DFT results

Cd3HgZnSe5 (space group Cc) by Stillinger-Weber (force field) → transverse speed of sound in a polycrystal 2.137 km/s, elastic Debye temperature 237.1 K
ε-titanium(II) hydride by LAK (remark: doubtful) → mean Fermi velocity 2.745 10⁵ m/s
K2HgO2 (space group I4/mmm) by PBEsol → volume 20.8 Å³ per atom [expt.: volume = 21.42 Å³/atom (diffraction)]
MnSb (manganese monoantimonide) (space group P63/mmc) by PBE → volume 20.3 Å³ per atom [expt.: volume = 21.26 Å³/atom (diffraction)]
GaAlP2 (space group P-4m2) by PBE → density 3.150 g/cm³, mean distance to the nearest neighbour 2.383 Å, lattice constant a 3.898 Å, lattice constant c 5.505 Å, mean distance from the P site to its 4 nearest neighbours 2.386 Å
ThFe2 (space group Fd-3m), on the lattice of ThOs2 by r2SCAN → density of states within about 0.2 eV of the Fermi level 1.177 states/eV per atom, spin polarisation near the Fermi level -31.94 %, largest spin moment on one atom 2.813 μB
Sr2RuPbO6 (space group I4/m), on the lattice of Sr2RuSnO6 by PBE → mean distance to the nearest neighbour 2.089 Å, mean distance from the Pb site to its 6 nearest neighbours 2.183 Å
MgHgSeTe (space group R3m) by PBEsol (remark: doubtful: the gap is so narrow that the bands may be inverted) → mean electron effective mass 0.04 electron masses
Al2BN3 (space group P3m1) by LDA → mean electron effective mass 0.68 electron masses
CeVO4 (cerium(III) vanadate) (space group I41/amd) by r2SCAN → volume 14.4 Å³ per atom [expt.: volume = 14.73 Å³/atom (diffraction)]
MgZn5S4Te2 (space group P3m1), +4.5% biaxial strain in the (0001) plane by PET-OMAD-S (machine-learned potential) → volume 24.0 Å³ per atom
BiSbO4 (space group Cmmm), +1.6% biaxial strain in the (001) plane by MACE-MPA-0 (machine-learned potential) → energy relative to the unstrained cell 5.584 meV/atom, mean in-plane stress, positive in tension 3.739 GPa
ScAg2 (space group I4/mmm) by WC → density of states within about 0.2 eV of the Fermi level 0.394 states/eV per atom
BaAl2B2O7 (space group R32), (0001) biaxial strain, ε = +1.5% by revPBE+D3 → mean electron effective mass 0.55 electron masses
TbAs (terbium monoarsenide) (space group I4/mmm) by PBE → volume 25.3 Å³ per atom [expt.: TbAs (Fm-3m): volume = 24.69 Å³/atom (diffraction)]
DyNiAs2 (space group P4/nmm) by PBE → formation energy -0.88 eV per atom
Al3P2As (space group P3m1), +1.6% biaxial strain in the (0001) plane by SCAN → volume 21.7 Å³ per atom
ErCr6Sn6 (space group Cmmm) by PBE → volume 18.7 Å³ per atom
PtNi3Ge2Si2 (space group Pm) by PBEsol → volume 13.3 Å³ per atom
Pb10S9Se (space group C2/m) by r2SCAN → calculated smallest direct gap 0.686 eV
Y2Al2BN5 (space group R3m) by PBE → volume 12.7 Å³ per atom
InGa3Al2P6 (space group P-4m2) by PBEsol → transverse speed of sound in a polycrystal 3.524 km/s, elastic Debye temperature 422.5 K
Mg3CdGe4O8 (space group Pm) by HSE06@PBE → calculated smallest direct gap 2.335 eV
GaAl2N3 (space group P3m1) by PBE → lattice constant a 3.158 Å, lattice constant c 15.29 Å, density 4.167 g/cm³, mean distance to the nearest neighbour 1.918 Å, shortest distance from Ga to its first shell of neighbours 1.940 Å, longest distance from Ga to its first shell of neighbours 1.989 Å